{"formula": "BaMgAg2V2O8", "sg": "P-3", "xc": "r²SCAN+D3(BJ)-ATM", "formation enthalpy [eV atom⁻¹]": -2.4}
{"formula": "Mg2CuGaSe4", "sg": "I-42m", "case": "on the lattice of Mg2CuGaS4", "xc": "r2SCAN", "average nearest-neighbour interatomic distance [Å]": 2.347, "⟨d⟩ from the Se site to its 4 NNs [Å]": 2.373}
{"formula": "Pt3Cd", "sg": "Pm-3m, cubic", "case": "under biaxial strain of +1.6% in the (001) plane", "xc": "PET-MAD-S 1.6 (machine-learned potential)", "average volume per atom [Å3/atom]": 16}
{"formula": "ordered AlAs0.8Sb0.2", "sg": "I-4m2, tetragonal", "xc": "HSEsol", "calculated direct band gap [eV]": 1.764}
{"formula": "thortveitite (Sc2Si2O7)", "sg": "C2/m, monoclinic", "xc": "PBEsol", "average volume per atom [Å3/atom]": 12, "measured": "volume = 11.47 Å³/atom (diffraction)"}
{"formula": "TiAgZnCd", "sg": "P4mm, tetragonal", "xc": "PBEsol", "directionally averaged resistivity–mean free path product [10⁻¹⁶ Ω m²]": 10.86, "ab-plane ρ × λ [10⁻¹⁶ Ω m²]": 8.971, "ρ_0 × λ (∥ c) [10⁻¹⁶ Ω m²]": 18.72, "VRH Poisson's ratio": 0.326, "polycrystalline longitudinal elastic wave velocity v_l [km s⁻¹]": 4.454, "aggregate shear-wave velocity V_S [km s⁻¹]": 2.262}
{"formula": "ordered Zr2Sn0.5Ge0.5", "sg": "Imma, orthorhombic", "xc": "HISS", "electronic density of states near the Fermi level (within about 0.4 eV) [states/eV per atom]": 0.585}
{"formula": "Cs2TaSBr5", "sg": "I4mm, tetragonal", "xc": "r2SCAN", "static dielectric constant κ": 6}
{"formula": "PbZrO3", "sg": "R-3", "xc": "HSE06", "remark": "doubtful: it relaxed to a cell whose proportions differ from the given one's by over 8%", "formation enthalpy [eV atom⁻¹]": -2.5}
{"formula": "ordered In0.75Al0.25N", "sg": "P-43m, cubic", "xc": "r2SCAN", "average volume per atom [Å3/atom]": 14}
{"formula": "ZrAu3", "sg": "I4/mmm", "xc": "PBEsol", "remark": "without LO-TO splitting", "highest optical phonon frequency at Γ [cm^-1]": 170}
{"formula": "NbRh3Ga2", "sg": "P4/mmm, tetragonal", "case": "constrained to the VRh3Ga2 lattice", "xc": "r2SCAN", "electronic density of states near the Fermi level (within about 0.2 eV) [states/eV per atom]": 0.295}
{"formula": "AuFeI4", "sg": "I-4", "xc": "r2SCAN", "remark": "not the ground state", "maximum spin magnetic moment on a single atom [Bohr magnetons]": 3.738}
{"formula": "Ga2AlAs2Sb5", "sg": "R3m, rhombohedral", "xc": "HSE06", "average volume per atom [Å3/atom]": 30}
{"formula": "In2S2Te", "sg": "I4_1md, tetragonal", "xc": "PET-MAD-S 1.6 (machine-learned potential)", "average volume per atom [Å3/atom]": 32}
{"formula": "V2Pd", "sg": "Fmmm, orthorhombic", "xc": "LDA", "electronic density of states near the Fermi level (within about 0.2 eV) [states/eV per atom]": 1.022, "mean Fermi velocity ⟨v_F⟩ [10⁵ m/s]": 3.144}
{"formula": "ZrSn", "sg": "P4/mmm, tetragonal", "xc": "PBEsol", "ρ_0 × λ (∥ c) [10⁻¹⁶ Ω m²]": 16.48}
{"formula": "B2AsSb", "sg": "R3m, rhombohedral", "case": "under biaxial strain of +1.6% in the (0001) plane", "xc": "PBEsol+D3", "energy difference ΔE with respect to the unstrained lattice [meV per atom]": 7.021, "mean in-plane stress σ_∥ (positive = tensile) [GPa]": 4.611}
{"formula": "BaC2", "sg": "C2/m, monoclinic", "xc": "vdW-DF3-opt1", "lowest zone-center optical phonon frequency (negative if imaginary) [cm^-1]": 39.91}
{"formula": "GaSnO3", "sg": "P-31m, trigonal", "xc": "PBEsol", "remark": "without LO-TO splitting", "highest optical phonon frequency at Γ [cm^-1]": 652}
{"formula": "B2NP", "sg": "P3m1", "case": "+2% biaxial strain in the (10-10) plane", "xc": "r2SCAN", "calculated band gap E_g [eV]": 0.5}
{"formula": "In4PbGe3Te4", "sg": "Cm, monoclinic", "xc": "rVV10", "Voigt–Reuss–Hill shear modulus [GPa]": 13.74, "Hill-averaged Young's modulus [GPa]": 35.36, "largest normal-mode wavenumber at the simulation cell's Brillouin-zone center [cm^-1]": 226.7, "E_mix (ref. InGeTe and InPbTe, both R-3m) [meV per atom]": -0.408, "VRH Poisson's ratio": 0.287}
{"formula": "Na2TaBiO6", "sg": "R3, rhombohedral", "case": "under biaxial strain of -1.6% in the (0001) plane", "xc": "rev-vdW-DF2", "energy difference ΔE with respect to the unstrained lattice [meV per atom]": 4.622, "mean in-plane stress σ_∥ (positive = tensile) [GPa]": -3.522}
{"formula": "Nb2TiMo4", "sg": "R3m, rhombohedral", "xc": "r2SCAN", "basal-plane resistivity due to electron-phonon scattering at room temperature [uOhm cm]": 16.08, "ρ_ph(300 K) along c [uOhm cm]": 14.11, "λ": 0.448, "electronic MFP λ_e (T = 300 K) [nm]": 7.151}
{"formula": "MoAu", "sg": "Pmmn, orthorhombic", "xc": "r2SCAN", "remark": "doubtful: two programs disagree under PBEsol", "cell length c [Å]": 5.997}
{"formula": "AlLa", "sg": "Pm-3m, cubic", "case": "constrained to the MgLa lattice", "xc": "BEEF-vdW", "electronic density of states near the Fermi level (within about 0.2 eV) [states/eV per atom]": 0.514, "mean Fermi velocity ⟨v_F⟩ [10⁵ m/s]": 4.396, "intraband plasma frequency ω_p (isotropic average) [eV]": 3.058, "directionally averaged resistivity–mean free path product [10⁻¹⁶ Ω m²]": 28.87}
{"formula": "ordered Ta0.5Nb2.5Si", "sg": "P-4m2, tetragonal", "xc": "r²SCAN+D3(BJ)-ATM+SOC", "calculated band gap E_g [eV]": 0.0}
{"formula": "LiAg3O2", "sg": "Amm2, orthorhombic", "xc": "HISS", "average volume per atom [Å3/atom]": 14, "measured": "LiAg3O2 (Ibam): volume = 14.10 Å³/atom (diffraction)"}
{"formula": "CsYIn2Br6", "sg": "R3, rhombohedral", "xc": "PBEsol", "theoretical density [g/cm3]": 3.923, "average nearest-neighbour interatomic distance [Å]": 2.936, "unit-cell edge length a [Å]": 8.056, "cell length c [Å]": 21.03, "average Br nearest-neighbor distance [Å]": 2.790}
{"formula": "ScAsSe3", "sg": "P2_1/m, monoclinic", "xc": "r2SCAN", "theoretical density [g/cm3]": 4.764, "average nearest-neighbour interatomic distance [Å]": 2.640, "unit-cell edge length a [Å]": 6.801, "lattice constant b [Å]": 3.828, "cell length c [Å]": 9.808, "angle between the a and c axes of the conventional cell [deg]": 103.1}
{"formula": "ordered Ba0.5Sr2.5MgAg2", "sg": "I4/mmm, tetragonal", "xc": "HSE06", "calculated band gap E_g [eV]": 0.0}
{"formula": "AlInSbBi", "sg": "Pmm2, orthorhombic", "xc": "r2SCAN", "theoretical density [g/cm3]": 5.820, "average nearest-neighbour interatomic distance [Å]": 2.755, "mean bond length at the In site for 4-fold coordination [Å]": 2.862, "mean bond length at the Al site for 4-fold coordination [Å]": 2.736}